formula & space group & case & method & remark & result & observed \\
\hline
PtO$_{2}$ & - & isolated sheet, biaxial strain ε$_{∥}$ = +1.6% & rSCAN & without LO-TO splitting & maximum zone-center phonon frequency (no LO-TO splitting) 570 cm⁻¹ & - \\
Zn3In2Si3N8 & Pm & - & PET-OMAD-S (machine-learned potential) & - & shear modulus (VRH average) 81.43 GPa; E$_{Hill}$ 210.1 GPa & - \\
La2ScAlO6 & P-6m2 & - & LDA & - & theoretical minimum direct band gap 3.307 eV & - \\
Sc$_{2}$GaAlN$_{4}$ & Imm2 & - & GGA-PBEsol & - & V/N 10.2 Å3/atom & - \\
RuCo2Si6 & P-3m1 & at 5 GPa & GGA-PBEsol & - & electronic DOS in a window of about ±0.2 eV centered on the Fermi energy 0.352 states/eV per atom & - \\
Sr$_{2}$ZrPbO$_{6}$ & Amm2 & - & GGA-PBEsol & - & orientationally averaged effective hole mass (harmonic average) 1.082 m_0 & - \\
HfSnO$_{4}$ & P-4m2 & at p = 20 GPa & GGA-PBE & - & V/N 10.5 Å3/atom & - \\
Sr$_{2}$HfTaO$_{6}$ & I4/m & - & GGA-PBEsol & - & formation energy from the elements -3.20 eV atom⁻¹ & - \\
fcc La & - & - & GGA-PBEsol & - & electronic DOS in a window of about ±0.2 eV centered on the Fermi energy 1.805 states/eV per atom; Fermi-surface average of v$_{F}$ 4.607 10⁵ m/s; shear modulus (VRH average) 18.60 GPa; E$_{Hill}$ 45.59 GPa; second-order elastic constant C$_{11}$ 44.35 GPa; second-order elastic constant C$_{12}$ 19.34 GPa & C11 = 34.5 GPa (fcc, single crystal, 298 K, metastable fcc phase), C12 = 20.4 GPa (fcc, single crystal, 298 K, metastable fcc phase); La (hexagonal, P63/mmc): Young's modulus = 38.4 GPa (298 K); La (α, hexagonal, P63/mmc): shear modulus = 15 GPa \\
MgCr$_{4}$S$_{8}$ & R3m & +1.5% strain applied along the [11-20] axis & GGA-PBE & - & theoretical band gap 0.00 eV & - \\
alpha-BeO & - & +2.4% isotropic strain within the (0001) plane & HSE06 & - & theoretical band gap 8.82 eV & unstrained BeO (wurtzite, P63mc): band gap = 10.6 eV \\
ordered MoS$_{1.5}$Se$_{0.5}$ & P2$_{1}$/m & - & HSE06 & doubtful: it includes the strain energy of another functional's geometry & relative energy E$_{rel}$ (reference: Pmm2 ordering) -1.437 meV per atom & - \\
TiVCN & P3m1 & - & TPSS & doubtful: it includes the strain energy of another functional's geometry & formation energy from the elements -0.75 eV atom⁻¹ & - \\
In$_{6}$GaTe$_{6}$Se & R3m & +2% isotropic strain within the (0001) plane & PET-MAD-S 1.6 (machine-learned potential) & - & V/N 29.5 Å3/atom & - \\
Sc$_{4}$In$_{3}$N$_{7}$ & R-3m & +2% isotropic strain within the (0001) plane & GGA-PBE & - & a-axis length 3.324 angstrom; c 54.77 angstrom; ρ 5.915 g/cm3; mean distance to the closest neighbouring atom 2.304 angstrom; min. In–1NN distance 2.353 angstrom; longest In bond length in the first coordination shell 2.359 angstrom & - \\
FeCo4O5 & P-1 & - & r²SCAN & - & largest on-site spin moment 3.580 μ_B & - \\